SrZn(SeO3)2 (P21/c): calculated and measured properties

Volume: calculated: r2SCAN 15.71 Å³/atom | measured: 15.53 Å³/atom (293 K, diffraction)